Calculated properties

- Sn2PtS6 (space group C2/m), sheet, 1 layer: rev-vdW-DF2 ionization potential 6.5 eV
- Cu6Au5Pt (space group Immm, no. 71), (001) facet, 11.8 Å film: PBEsol (remark: doubtful) density of states within about 0.2 eV of the Fermi level 0.298 states/eV per atom
- Ag2MgSiS4 (space group I-42m, no. 121), neutral Mg on the Si site, 32-atom cell: PBEsol+D3(BJ) (remark: doubtful: the moment doesn't fit the electron count, so bands are partly filled on this k-mesh) net spin moment of the cell 1.034 μB, largest spin moment on one atom 0.058 μB
- ScHfIrCo (space group F-43m), neutral He interstitial, 32-atom cell: PBEsol density of states within about 0.4 eV of the Fermi level 0.605 states/eV per atom, spin polarisation near the Fermi level 2.38 %, net spin moment of the cell 5.066 μB, largest spin moment on one atom 0.941 μB
- OsBa2H6 (space group Fm-3m, no. 225), neutral H vacancy, 36-atom cell: PBEsol net spin moment of the cell 0.998 μB, largest spin moment on one atom 0.251 μB
- ThCr2Si2-type Fe2HoSi2, (100) facet, 3.9 Å film: v2-sregTM net moment 1.5 μB per atom
- Co2Sc5 (space group C2/c, no. 15), (001) facet, 12.6 Å film: r2SCAN+rVV10 density of states within about 0.2 eV of the Fermi level 1.004 states/eV per atom
- Sn2Ge3 (space group C2/m, no. 12), Si substitutional on Ge (site 2 of 3), 1 in 18: HSE06 (remark: doubtful: the average over energy may be far from the value at the Fermi level itself, and can even change the other way) density of states within about 0.4 eV of the Fermi level 0.045 states/eV per atom
- NiTa2O6 (space group P42/mnm), Pb substituting for Ni, 1 in 4: r2SCAN+rVV10 net spin moment of the cell 6 μB, largest spin moment on one atom 1.698 μB
- RhRuTe4 (space group P21/c, no. 14): r2SCAN lattice constant a 6.458 Å, lattice constant b 6.475 Å, lattice constant c 6.473 Å
- Ni2LaBaAs2 (space group P-3m1, no. 164): LDA density of states within about 0.2 eV of the Fermi level 0.482 states/eV per atom
- IrCs4S2O2 (space group P-1, no. 2): SevenNet-0 (machine-learned potential) (remark: doubtful: the cell and its end members may not have kept one structure) energy of mixing from Cs4IrO4 and Cs4IrS4 in the C2/m structure 17.41 meV/atom
- Mg2Pb5S7 (space group C2/m), neutral S vacancy (site 3 of 4), 42-atom cell, from the pure elements: HSE06 (remark: doubtful: it includes the strain energy of another functional's geometry) defect formation energy 2.0 eV
- Sn4MgTe5 (space group C2/m, no. 12), In substitutional on Sn (site 2 of 2), 1 in 12: PET-OMat-S (machine-learned potential) substitution energy -0.1 eV
- Cu3Ag (space group R-3m, no. 166): PET-OMat-S (machine-learned potential) volume 13 Å³ per atom
- ZrMg3 (space group P63/mmc, no. 194), neutral Zr vacancy, 24-atom cell, Zr-rich: BEEF-vdW (remark: doubtful: it includes the strain energy of another functional's geometry) defect formation energy 1.0 eV
- Pd6Se7Cl (space group Pm, no. 6), close pair: vdW-DF3-opt2 (remark: doubtful: it includes the strain energy of another functional's geometry) interaction energy of the pair (negative for attraction) 0.049 eV
- yttrium indate (YInO3) (space group Pnma, no. 62), (100) facet, 11.6 Å film: r2SCAN theoretical band gap 2.5 eV [expt.: bulk YInO3 (P63cm): band gap 3.8 eV (powder, diffuse reflectance edge)]
- SnAg3 (space group Imm2, no. 44), (100) facet, 9.4 Å film: HLE17 (remark: doubtful) density of states within about 0.2 eV of the Fermi level 0.448 states/eV per atom
- Al2Ti8CN5 (space group P-3m1, no. 164): PBEsol density of states within about 0.4 eV of the Fermi level 0.341 states/eV per atom
- Cd2Ba (space group Imma, no. 74), Sr substitutional on Ba, 1 in 8: PBEsol substitution energy 0.0 eV
- Ca2SrBaSb2O (space group I4mm, no. 107), (100) facet, 4.8 Å film: PBEsol electron affinity 1.7 eV
- PtZn7 (space group Fm-3m): HSE06 density of states within about 0.4 eV of the Fermi level 0.199 states/eV per atom
- Ca2Hf2Ge2O9Cl (space group P1), close pair: PBEsol (remark: doubtful: the cells may differ in a second way, such as a distortion that only some of them made, so their differences needn't come from the stated change) interaction energy of the pair (negative for attraction) -2.505 eV